According to DFT (PBE), ZrVW [P3m1] has a G-modulus of 39 GPa and a modulus of elasticity in tension of 109 GPa. At the DFT (r2SCAN) level, BaPtP [P$\bar{6}$m2, #187] shows a bulk modulus B of 85 GPa. According to DFT (r2SCAN), Au$_{4}$Al [P4/mcc, #124] (no spin) has a volumetric mass density of 15.14 g/cc, an E$_{coh}$ of 3.60 eV atom⁻¹ and a DOS at the Fermi level of 0.22 per eV per atom. When Au4Al (cubic, P4132) is measured, the density is 16.2 g/cm³. According to G0W0 from r2SCAN, before the exciton, BaMgAsH [P31m, #157] has a calculated G0W0 band gap without excitonic effects of 2.59 eV. At the HSEsol level, Ba$_{3}$Cu$_{2}$Ge$_{7}$S$_{18}$ [P1, #1] shows a magnetic moment per atom of 0.0 μ_B/atom. According to r2SCAN+U, LiMnCl4 [Fdd2] has a calculated minimum direct energy gap of 1.43 eV. According to vdW-DF3-opt2, K$_{3}$Sn$_{2}$HO$_{3}$ [P$\bar{3}$m1, #164] has a cell volume per atom of 23 Å³/atom. According to vdW-DF-cx, ZrTiSe$_{4}$S$_{2}$ [Pm, #6] has a volumetric mass density of 5.13 g/cc and an E$_{hull}$ (compound itself excluded from the hull) of 26 meV per atom. At the r2SCAN+rVV10 level, Fe2WBr12 [P-31m] shows a calculated bandgap energy of 1.0 eV. According to r2SCAN+rVV10, KSbS$_{2}$ [C2/c, #15] has a calculated bandgap energy of 1.7 eV. In the lab, it shows a band gap of 1.67 eV (polycrystal, 300 K, database entry flagged as not calculated). At the r2SCAN+rVV10 level, RbBiCo$_{2}$O$_{6}$ [Cmcm, #63] (no spin) shows a calculated minimum direct energy gap of 1.93 eV. According to DFT (r2SCAN), CoSn [P6/mmm] has a bulk modulus B of 144 GPa. According to hybrid DFT (HSE06), Cs$_{2}$AuCl [P4/mmm, #123] has a calculated minimum direct energy gap of 1.89 eV. According to DFT (r2SCAN), WBeSi [Cmcm, #63] has a volumetric mass density of 10.56 g/cc, an E$_{hull}$ (compound itself excluded from the hull) of 256 meV per atom, an E$_{coh}$ of 5.54 eV atom⁻¹ and a DOS at the Fermi level of 0.38 per eV per atom. At the DFT (r2SCAN) level, ZrSiSe [P4/nmm, #129] shows a ΔE$_{f}$ of -1.2 eV atom⁻¹. According to DFT (PBE), Hf$_{3}$Mo$_{2}$Ir$_{3}$ [P6$_{3}$/mcm, #193] has a cell volume per atom of 18 Å³/atom. According to r2SCAN+rVV10, RbTaOF$_{4}$ [C2/m, #12] has a cell volume per atom of 15 Å³/atom. According to r2SCAN+rVV10, BaCuSbSe$_{3}$ [Cmcm, #63] has a cell volume per atom of 26 Å³/atom. According to HSE06 with spin-orbit coupling, Cs$_{2}$LiYBi$_{2}$ [P$\bar{4}$m2, #115] has a calculated bandgap energy of 1.5 eV. At the DFT (PBE) level, HoRu2Ge2 [I4/mmm, tetragonal] shows a cell volume per atom of 18 Å³/atom. At the DFT (r2SCAN) level, Fe$_{8}$N$_{7}$ [R3m, #160] shows a cell volume per atom of 11 Å³/atom. According to vdW-DF-cx, Sm(OH)S·H$_{2}$O [Cm, #8] has a ΔE$_{f}$ of -1.6 eV atom⁻¹. According to HSEsol, CaThTe$_{2}$ [R3m, #160] has a calculated minimum direct energy gap of 0.68 eV, a volumetric mass density of 7.17 g/cc and an E$_{hull}$ (compound itself excluded from the hull) of 74 meV per atom. At the r2SCAN+U level, AcCoO$_{3}$ [Imma, #74] shows a transport spin polarization for the optimal current direction of 0.0 %, a largest altermagnetic band splitting of 0.00 eV, an average altermagnetic spin splitting of 0.000 eV and an energy of the lowest non-altermagnetic order relative to the lowest altermagnetic order of -62.0 meV per magnetic atom. At the DFT (r2SCAN) level, MnFeAlB2 [Cmcm] shows a ΔE$_{f}$ of -0.4 eV atom⁻¹. At the hybrid DFT (HSE06) level, K$_{2}$NaAlAs$_{2}$ [Ibam, #72] shows a calculated bandgap energy of 1.9 eV. At the r2SCAN+rVV10 level, CsMn$_{2}$AsPo [I4mm, #107] shows a maximum on-site magnetic moment of 4.09 μB, a magnetization of 0.00 T and an E(lowest non-FM order) − E(FM) of -335 meV per magnetic atom. At the DFT (PBE) level, KAuSe [Cmcm] shows a magnetic moment per atom of 0.0 μ_B/atom. According to DFT (PBE), Cs$_{2}$MnCl$_{4}$ [P2$_{1}$/m, #11] has a maximum on-site magnetic moment of 4.13 μB, a magnetization of 0.00 T and an E(lowest non-FM order) − E(FM) of -1 meV per magnetic atom. Experiment gives Cs2MnCl4 (α (low-temperature, K2NiF4 type), I4/mmm) an ordered moment of 4.9 μB (for Mn, 4.2 K, neutron diffraction). According to DFT (r2SCAN), Pb2GeC12F6 [P1] has a magnetic moment per atom of 0.0 μ_B/atom. According to DFT (PBE), ScFeCo$_{3}$B$_{4}$ [Pmn2$_{1}$, #31] has a volumetric mass density of 6.37 g/cc, an E$_{hull}$ (compound itself excluded from the hull) of 12 meV per atom, an E$_{coh}$ of 5.96 eV atom⁻¹ and a DOS at the Fermi level of 0.70 per eV per atom. According to r2SCAN+U, libethenite-type Co$_{2}$(PO$_{4}$)(OH) has a cell volume per atom of 11 Å³/atom.